Calculated properties

Li₃In (Fm3̄m)
functional: GGA-PBEsol
density: 3.179 g/cm³

MnCoTe2S2 (Pm), +3.6% biaxial strain in the (001) plane, other dimensions held
functional: GGA-PBE
remark: doubtful
net moment: 0.35 μB/atom

Ni₂NH (P4̄m2)
functional: DFT-LDA
lowest optical phonon at the zone centre (negative if imaginary): 151.6 cm⁻¹

PF₄Br (P4/nmm)
functional: PET-MAD-S 1.6 (machine-learned potential)
remark: without LO-TO splitting
top optical phonon: 1130 cm-1

InGaAl₂Sb₄ (Pmm2), P = 1 GPa
functional: GGA-PBEsol
longest distance from Sb to its first shell of neighbours: 2.792 Å
change in volume: -1.875 %

Pb₂SrIrO₆ (Fm3̄m), P = 3 GPa
functional: CHGNet 0.3.0 (machine-learned potential)
volume: 15.4 Å³/atom

GeTiO₄ (P312), +0.5% biaxial strain parallel to (0001)
functional: HSEsol
calculated smallest direct gap: 5.777 eV

SnSTe (F4̄3m), same cell size and shape as MoSTe
functional: HSE06 hybrid DFT
calculated band gap: 0.00 eV

Pb3Se2Te (C2/c)
functional: LAK
remark: doubtful: it includes the strain energy of another functional's geometry
energy relative to the C2/m order: 3.176 meV/atom

CdGa₂SnO₆ (P3̄m1), -2% biaxial strain parallel to (0001)
functional: PBE+D3(BJ)
energy relative to the unstrained cell: 6.315 meV/atom
mean in-plane stress, positive in tension: -4.323 GPa

Sr₂TiCoO₆ (P4/mmm), uniaxial strain ε = +1.5% along [001]
functional: GGA-PBEsol
lattice constant a: 5.353 Å
lattice constant c: 3.915 Å
density: 5.595 g/cm³
mean distance to the nearest neighbour: 2.048 Å
shortest distance from Sr to its first shell of neighbours: 2.677 Å
longest distance from Sr to its first shell of neighbours: 2.723 Å

antiperovskite Cr₃GaN, -2.4% biaxial strain parallel to (001)
functional: r2SCAN meta-GGA
lowest optical phonon at the zone centre (negative if imaginary): -32.68 cm⁻¹

Pb₆PAs₃ (R3̄m), +1% biaxial strain parallel to (0001)
functional: rev-vdW-DF2
energy relative to the unstrained cell: 0.743 meV/atom
mean in-plane stress, positive in tension: 0.340 GPa

hafnium disulphide, atomically thin sheet
functional: HSE06@PBE
calculated smallest direct gap: 3.146 eV

Li2ZrMoO6 (R3), +4.5% shear strain between [11-20] and [0001]
functional: GGA-PBE
remark: doubtful
hole mass (harmonic mean over directions): 2.407 m_e

CaNiO₂ (R3̄m)
functional: GGA-PBE
calculated band gap: 1.18 eV

In₆AlAs₄Sb₃ (Imm2), +0.5% biaxial strain parallel to (001)
functional: SevenNet-l3i5+D3(BJ) (machine-learned potential)
energy relative to the unstrained cell: 0.283 meV/atom
mean in-plane stress, positive in tension: 0.294 GPa

Ba₂BiTaO₆ (Amm2), same cell size and shape as Pb₂BiTaO₆
functional: GGA-PBEsol
remark: doubtful
hole mass (harmonic mean over directions): 0.197 m_e

Cd₄As₂Se (P6̄m2)
functional: GGA-PBEsol
density of states within about 0.2 eV of the Fermi level: 0.084 states/eV per atom

rock-salt InN (Fm-3m)
functional: r2SCAN meta-GGA
volume: 12.7 Å³/atom
measured: InN (P63mc): volume 15.39 Å³/atom (diffraction)

Ba₂Zr₂N₃F₃ (P4mm)
functional: GGA-PBE
remark: doubtful
density of states within about 0.2 eV of the Fermi level: 0.144 states/eV per atom

Sn₂GeP₄ (P2₁/m)
functional: GGA-PBEsol
energy of formation: 0.26 eV/atom

W₂Mo₂STe₇ (Pm), uniaxial strain ε = -2% along [100]
functional: DFT-LDA
calculated smallest direct gap: 0.752 eV

BaSiSb₂ (P3m1)
functional: SCAN
remark: doubtful: it includes the strain energy of another functional's geometry
energy of formation: 0.08 eV/atom

B2 CoFe
functional: DFT-LDA
net moment: 2.16 μB/atom
measured: saturation moment per atom 2.5 μB (0 K)

trigonal GST-147, +2.4% biaxial strain parallel to (0001)
functional: rev-vdW-DF2
remark: without LO-TO splitting
top optical phonon: 155 cm-1

Cs₂Mg₃N₂S (P6/mmm)
functional: DFT-LDA
volume: 30.2 Å³/atom

NaKCl₂ (P4/mmm)
functional: r2SCAN meta-GGA
energy of formation: -2.10 eV/atom

Pd4SiGe3 (I4mm)
functional: GGA-PBE
volume: 15.7 Å³/atom

Zn₅S₄Se (I4̄m2), +2.4% biaxial strain parallel to (001)
functional: PET-OMat-S (machine-learned potential)
energy relative to the unstrained cell: 6.178 meV/atom
mean in-plane stress, positive in tension: 1.925 GPa

MgZnO₂ (P3m1), +2% biaxial strain parallel to (101̄0), zero out-of-plane strain
functional: GGA-PBE
remark: doubtful
hole mass (harmonic mean over directions): 0.743 m_e

MoReSe₄, atomically thin sheet, under an in-plane biaxial strain of +0.75%
functional: PW91
work function: 4.35 eV